DFT results

compound	space group	system	expt.	theory	remark	result
InScAl2N4	P2/m	-	-	DFT (r2SCAN)	doubtful	electron effective mass 0.59 mₑ
GaInN2	P3m1	-	-	DFT (PBEsol)	-	volume 13.4 Å3/atom
AlB5P6	Amm2	at 2 GPa	-	DFT-LDA	-	density of electronic states g(E) within roughly 0.4 eV on either side of the Fermi level 0.085 states/eV per atom
Hf5CN4	I4/m	-	-	MACE-MPA-0 (machine-learned potential)	-	formation energy -1.71 eV/atom
MgCdSSe	P3m1	-1.2% biaxial strain in the (10-10) plane	-	DFT (PBE)	-	c lattice constant 6.785 Å; D_calc 3.950 g cm⁻³; nearest-neighbor distance averaged over all atoms 2.541 Å; minimum distance from Cd to its nearest neighbors 2.558 Å; d_max from Cd to its first coordination shell 2.633 Å; perpendicular strain ε⊥ along the (10-10) normal 1.235 %
Si3CGe2	I-4m2	-	-	DFT (PBEsol)	-	formation energy 0.29 eV/atom
PbHg2S2Se	I-4m2	-	-	DFT (PBE)	-	formation energy -0.22 eV/atom
Al2NP	R3m	-	-	DFT (PBEsol)	-	formation energy -0.69 eV/atom
PtFe	R-3m	+1.5% shear strain between [0001] and [1-100]	-	DFT (PBE)	-	nearest-neighbor distance averaged over all atoms 2.688 Å; minimum distance from Fe to its nearest neighbors 2.688 Å; d_max from Fe to its first coordination shell 2.728 Å
InGaSb2	Pmmn	at 8 GPa	-	RPBE	-	density of electronic states g(E) within roughly 0.2 eV on either side of the Fermi level 0.394 states/eV per atom
Ta3WTiC5	Imm2	-	-	DFT (PBEsol)	-	formation energy -0.59 eV/atom
ZrSSe	P3m1	-	-	PBE+D3(BJ)	-	formation energy -1.50 eV/atom
PdRuFe2	Pmmm	with the lattice vectors of Fe2CoPd	-	DFT (r2SCAN)	-	density of electronic states g(E) within roughly 0.2 eV on either side of the Fermi level 1.050 states/eV per atom; avg. Fermi velocity vF 2.833 10⁵ m/s; spin polarization near EF -12.37 %; largest on-site spin moment 2.857 μ_B
tetragonal InTe	-	uniaxial strain ε = -1.5% along [110]	-	DFT (PBE)	doubtful	lowest ω_opt(Γ) (< 0 if imaginary) -82.58 1/cm
TiSSe	-	2D slab, uniaxially strained in-plane by +3%, normal to a shortest lattice vector, remaining dimensions unchanged	-	DFT (PBEsol)	-	nearest-neighbor distance averaged over all atoms 2.443 Å; out-of-plane distance between the outermost atoms 2.924 Å; minimum distance from Se to its nearest neighbors 2.553 Å; d_max from Se to its first coordination shell 2.579 Å
Ni6CoFe7	P4/mmm	uniaxial strain ε = -1.2% along [001]	-	DFT (PBEsol)	-	lattice parameter a 2.477 Å; c lattice constant 24.43 Å; D_calc 8.885 g cm⁻³; nearest-neighbor distance averaged over all atoms 2.470 Å; minimum distance from Co to its nearest neighbors 2.459 Å; d_max from Co to its first coordination shell 2.477 Å
Sn2Si3	Imm2	-	-	PET-OMAD-S (machine-learned potential)	-	volume 25.3 Å3/atom
GaNiAgF6	P-31c	-	-	PBE+U	-	net magnetization 0.22 μB/atom
Y3Sc4N7	R-3m	R-3m order with 29% unlike pairs	-	MACE-MPA-0+D3(BJ) (machine-learned potential)	-	volume 12.6 Å3/atom
rhombohedral GeTe	-	(0001) in-plane biaxial strain of +1.5%	unstrained GeTe (distorted rock salt, R3m): band gap = 0.6 eV	DFT-LDA	-	calculated Eg 0.44 eV
TaZr3C4	P-6m2	-	-	DFT (PBE)	-	formation energy -0.63 eV/atom
Bi5SbSe4Te5	Cm	(001) in-plane biaxial strain of +1.2%	-	GFN1-xTB (tight binding)	-	energy relative to the unstrained structure 1.540 meV per atom; mean in-plane stress (negative in compression) 0.727 GPa
AuCoIn2Sn6	C2	-	-	DFT (r2SCAN)	doubtful: it includes the strain energy of another functional's geometry	formation energy 0.00 eV/atom
Mn3PtN	R-3m	+3% biaxial strain in the (10-10) plane, other dimensions held	-	DFT (PBEsol)	-	density of electronic states g(E) within roughly 0.4 eV on either side of the Fermi level 1.166 states/eV per atom; largest on-site spin moment 2.598 μ_B; mean in-plane stress (negative in compression) 10.26 GPa
Ni3Pt	P-6m2	-	-	MACE-MPA-0 (machine-learned potential)	-	volume 12.5 Å3/atom
Ga4Al4P5As3	Cm	-	-	HSE06@PBE	-	calculated Eg 1.98 eV
CoPtOSe	R3m	uniaxial strain ε = +1.5% along [1-100]	-	optB88-vdW	-	avg. Fermi velocity vF 3.211 10⁵ m/s; energy relative to the unstrained structure 0.989 meV per atom; uniaxial stress σ (positive in tension) 1.658 GPa
Mg2PbSeTe2	Imm2	-	-	MACE-MPA-0 (machine-learned potential)	-	formation energy -0.73 eV/atom
Ge3Si	P-6m2	uniaxial strain ε = +1.5% along [0001]	-	Tersoff (force field)	-	lowest ω_opt(Γ) (< 0 if imaginary) 79.26 1/cm
NiCoNa3O4	Cmcm	-	-	PBE+U	-	lattice parameter a 5.713 Å; unit cell dimension b 7.973 Å; c lattice constant 10.52 Å
cubic perovskite ZrCaO3	-	at 1.5 GPa	-	DFT (PBEsol)	-	calculated direct band gap 3.578 eV
SbInSe2Te	-	sheet	-	DFT (PBEsol)	doubtful	IP 4.76 eV